Q: What does r²SCAN+U give for NaCoF3 (space group Cmcm)?
A: The cell volume per atom is 11.4 A^3/atom.
Experiment gives NaCoF3 (Pnma) a volume of 11.83 Å³/atom (293 K, diffraction).

Q: What does DFT-r2SCAN give for FeNi<sub>2</sub>Zn (space group I4/mmm, no. 139)?
A: The shear modulus μ is 79 GPa and the E-modulus is 208 GPa.

Q: What does DFT-r2SCAN give for CaFe<sub>2</sub>Cl<sub>6</sub> (space group P-31m, no. 162)?
A: The cell volume per atom is 23.1 A^3/atom.

Task: estimate the DFT-r2SCAN result for CdSbO2F (space group Pnma).
Answer: shear modulus μ 24 GPa and E-modulus 64 GPa

Q: What does r²SCAN+U give for KTlCr2F6 (space group I422)?
A: The D<sub>calc</sub> is 5.10 g cm⁻³ and the formation energy ΔE<sub>cp</sub> relative to the most competing phases is 38 meV/atom.

Task: estimate the DFT-r2SCAN result for Ba<sub>2</sub>CrOsO<sub>6</sub> (space group P-6m2, no. 187).
Answer: D<sub>calc</sub> 7.56 g cm⁻³, formation energy ΔE<sub>cp</sub> relative to the most competing phases 19 meV/atom and cohesive energy of the solid 5.66 eV/atom

Q: What does r²SCAN+rVV10 give for Mg<sub>11</sub>Bi<sub>8</sub> (space group P-3m1, no. 164)?
A: The cell volume per atom is 28.8 A^3/atom.

Task: estimate the r²SCAN+rVV10 result for BiTeCl (space group P63mc).
Answer: theoretical difference between the minimum direct gap and the fundamental band gap of the freestanding monolayer 0.07 eV, depth of the highest occupied state below the vacuum level in an isolated layer 6.64 eV, vacuum level difference across the freestanding monolayer 0.96 eV, theoretical band gap increase from bulk to freestanding monolayer 0.63 eV and net sheet magnetisation of a free-standing layer 0 μB per nm²